compound  space group  case  method  remark  result  expt.
Fe₃Au₃O₈  R32  under biaxial strain of -2% in the (0001) plane  PBE  -  DOS within ~0.4 eV of E_F 0.575 states/eV per atom; spin polarization ratio near the Fermi energy -58.34 %; largest atomic spin magnetic moment 2.434 Bohr magnetons; half-trace of the in-plane stress tensor (compression negative) -2.841 GPa  -
SnS₂O₆  Pa3̄  -  HSE06@PBE  -  computed direct band gap 3.882 eV  -
Ruddlesden-Popper Sr₂SnO₄  I4/mmm  ε_biax = +2.4% in the (100) plane, all other strains zero  SevenNet-0 (machine-learned potential)  -  lowest zone-centre optic mode frequency (negative when imaginary) 42.48 1/cm  -
Ta₂Se₅  P2/m  -  r2SCAN+rVV10  doubtful: it includes the strain energy of another functional's geometry  enthalpy of formation -0.44 eV per atom  -
C  Fd-3m  -  PBE  -  computed direct band gap 5.576 eV  smallest direct gap 7.3 eV (diamond, Γ25'v to Γ15c)
ScRuPd  Imma  -  PBE  -  computed band gap E_g 0.00 eV  -
rutile GeO2  P42/mnm  at 3 GPa  PBEsol  -  mean atomic volume 9.3 Å3/atom  GeO2 (P42/mnm) at ambient pressure: volume 9.26 Å³/atom (diffraction)
zinc-blende SiGe  F-43m  at 2 GPa  HSE06@PBE  -  computed band gap E_g 1.05 eV  Si0.5Ge0.5 (alloy, amorphous): optical gap 1.45 eV (film, hydrogenated a-Si,Ge:H, about 50 at.% Ge, glow discharge, Tauc plot)
Mo₇CrN₈  P3m1  under biaxial strain of +2.4% in the (0001) plane  BLYP  -  mean atomic volume 10.7 Å3/atom  -
Mo₄SSe₅Te₂  Pm  uniaxial strain ∥ [010]: -2.25%  revTPSS  -  hole conductivity effective mass (directional harmonic mean) 1.310 m_0  -
SnSi3C4  Pmm2  -  PET-MAD-S 1.6 (machine-learned potential)  -  G_H 152.3 GPa; Young's modulus (Voigt–Reuss–Hill average) 361.3 GPa; ν (Hill average) 0.186; H_V (empirical estimate) 23.00 GPa; longitudinal sound velocity v_l (polycrystalline) 9.396 km s⁻¹; transverse sound velocity v_t of the polycrystalline aggregate 5.835 km s⁻¹  -
CaF2-type NiSi₂  -  -  PBE  -  DOS within ~0.2 eV of E_F 0.298 states/eV per atom; average electron speed at the Fermi level 6.977 10⁵ m/s  -
ScBCO  -  sheet  r²SCAN  doubtful  CBM depth below vacuum 3.96 eV  -
Zr₃TiO₈  Amm2  under 8 GPa  LDA  -  computed band gap E_g 2.67 eV  -
Na3As-type Rb₃Sb  -  -  HSE06@PBE  -  computed band gap E_g 0.64 eV  Rb3Sb (β, Fm-3m): band gap 1.0 eV
SnSi  F-43m  -4.5% biaxial strain in the (111) plane, other dimensions held  GFN1-xTB (tight binding)  -  elastic strain energy 53.53 meV per atom; half-trace of the in-plane stress tensor (compression negative) -7.768 GPa  -
Y₂GaAlN₄  P2/m  -  LDA  -  enthalpy of formation -1.42 eV per atom  -
VN  P4/nmm  -  PBE  -  enthalpy of formation -1.02 eV per atom  VN (Fm-3m): formation enthalpy -52 kcal/mol, or -1.13 eV/atom (298 K)
Be₄SeTe₃  P4̄m2  -  PET-OMAD-S (machine-learned potential)  -  enthalpy of formation -0.44 eV per atom  -
MgZn3Se2Te2  P3m1  +0.8% biaxial strain in the (0001) plane  HSE06  -  computed band gap E_g 1.73 eV  -
CaAl2HfO6  P4/mmm  -  r²SCAN  -  mean atomic volume 9.7 Å3/atom  -
CuCoS₂  R3̄m  -  PET-OMat-S (machine-learned potential)  without LO-TO splitting  highest-frequency Γ mode without LO–TO splitting 295 1/cm  -
Cd₂Mg₂S₃Te  P3m1  -  PBE  -  hole conductivity effective mass (directional harmonic mean) 0.280 m_0; G_H 16.41 GPa; Young's modulus (Voigt–Reuss–Hill average) 44.14 GPa; elastic stiffness c11 72.04 GPa; elastic stiffness c12 38.41 GPa  -
Cu2InAlO4  C2/m  +1.6% uniaxial strain along [010], other dimensions held  PET-MAD-S 1.6 (machine-learned potential)  -  elastic strain energy 1.920 meV per atom; uniaxial stress (tension positive) 3.269 GPa  -
BO₂N  Pmm2  -  PBE  -  enthalpy of formation -0.65 eV per atom  -
AlRu  R3̄m  -  PBE  -  DOS within ~0.2 eV of E_F 0.722 states/eV per atom; average electron speed at the Fermi level 4.326 10⁵ m/s  -
AuCuSn2  P3m1  +2% uniaxial strain along [0001]  r2SCAN+D3(BJ)  -  DOS within ~0.4 eV of E_F 0.322 states/eV per atom  -
SnCdSeTe  P4/nmm  -  LDA  doubtful  DOS within ~0.2 eV of E_F 0.210 states/eV per atom  -
Ti₂NiCu  P2₁/m  uniaxial strain ∥ [001]: -0.75%  LDA  -  computed band gap E_g 0.00 eV  -
K₄NiPdAs₄  C2/m  -  HSE06  doubtful: the step to a band edge, which was taken from another method's bands, may not hold here  computed direct band gap 1.331 eV  -
PbTiCl6  R3  +1% biaxial strain in the (0001) plane  rev-vdW-DF2  -  mean atomic volume 27.9 Å3/atom  -
WMoS₃Se  P3m1  -  GFN1-xTB (tight binding)  doubtful: it relaxed to a cell whose proportions differ from the given one's by over 8%  mean atomic volume 17.7 Å3/atom  -